Computed values

With PBEsol, we obtain for a neutral Co vacancy (V(Co)) in RuIrCo (I4mm) (27-site supercell) an average outward relaxation of the first-neighbor shell around the defect of 0.018 Å and a maximum host-atom displacement Δr_max of 0.041 Å.
Calculations on P substituting for Sb (P(Sb)) (6-fold site) in a sheet of Bi2Sb2S3Se3 (1 of 12 replaced) with PBEsol yield a lattice parameter along the a axis of 3.958 Å, a unit-cell parameter b of 9.863 Å, a vertical height h between the lowest and highest atoms of 5.927 Å, an average bond length at the dopant site (6 nearest neighbors) of 2.614 Å and a per-atom area change ΔA/A_0 of -0.182 %.
With HSE06, we obtain for Pb2CdSnSe4 (P2/m) a theoretical gap between the highest occupied and lowest unoccupied levels of 0.000 eV.
With PET-OMAD-S (machine-learned potential), we obtain for Ba2Ir2BGe2 (010) (C2/m) (8.6 Å thick layer) a surface formation energy of 1.14 J m-2.
Calculations on La substituting for Ba (La(Ba)) in Ba2TiSnO6 (Amm2) (1 of 6 replaced) with r²SCAN+rVV10 yield a substitutional energy of -0.46 eV.
Calculations on a neutral Ni interstitial in SrMg11Ni (P-1) (26-atom cell, from the pure elements) with LDA (remark: doubtful: it includes the strain energy of another functional's geometry) yield a formation enthalpy of -0.18 eV.
Calculations on In4P2AsSb (11-20) (P3m1) (6.4 Å thick layer) with PBEsol yield an ionization potential (IP) of 5.14 eV.
With HSE06, we obtain for In substituting for Hg (site 1 of 3) in Ag4Hg3Sn2Se9 (P1) (1 in 6) a theoretical gap between the highest occupied and lowest unoccupied levels of 0.000 eV.
Calculations on the (100) surface of Ir2NiO6 (P42/mnm) (8.9 Å film) with r2SCAN (remark: doubtful) yield a surface formation energy of 1.93 J m-2.
With mBEEF, we obtain for Ag2Zn2TeO6 (010) (C2/m) (13.8 Å thick layer) (remark: doubtful: it includes the strain energy of another functional's geometry) a surface formation energy of 0.54 J m-2.
Calculations on RuNbO4 (R-3m) with MS-B86bl yield a density of states N(E) averaged over approximately E_F ± 0.4 eV of 0.753 states/eV per atom.
Calculations on Tl2HgBr4 (100) (C2/m) (11.8 Å thick layer) with PBEsol yield an electron affinity χ of 3.98 eV.
Calculations on CoAsS (Pmn21) with PBEsol yield a cell volume per atom of 14.3 Å^3/atom. In the lab, CoAsS (Pca21) shows a volume of 14.51 Å³/atom (diffraction).
Calculations on TiVO4 (Pmc21) with SevenNet-0 (machine-learned potential) yield a lowest Γ-point phonon frequency excluding acoustic modes (imaginary reported as negative) of 27.72 cm-1.
Calculations on In substituting for Mn (In(Mn)) in Ca2MnO3 (P-3m1) (1 of 4 replaced) with PBEsol+DMFT yield a largest long-lived d-shell local moment in the paramagnetic state of 4.877 Bohr magnetons and a maximum instantaneous local moment of a d shell of 4.889 Bohr magnetons.
With r2SCAN, we obtain for Lu substituting for Hf (Lu(Hf)) (12-fold site) in a sheet of HfSTe (1 of 12 replaced) a theoretical gap between the highest occupied and lowest unoccupied levels of 0.000 eV.